DFT results

silver mercury iodide Ag2HgI4 (P-42m) by DD-r²SCANH => theoretical width of the largest electronic gap close to E_F 2.799 eV, theoretical electronic gap between occupied and empty levels 2.799 eV [experiment: Ag2HgI4 (I-4): band gap 2.45 eV (nanostructure, diffuse reflectance)]
AgYSeTe (Cmm2), neutral Y interstitial, cell size N_atoms = 32 by HSE06 => theoretical width of the largest electronic gap close to E_F 1.415 eV, theoretical electronic gap between occupied and empty levels 0.000 eV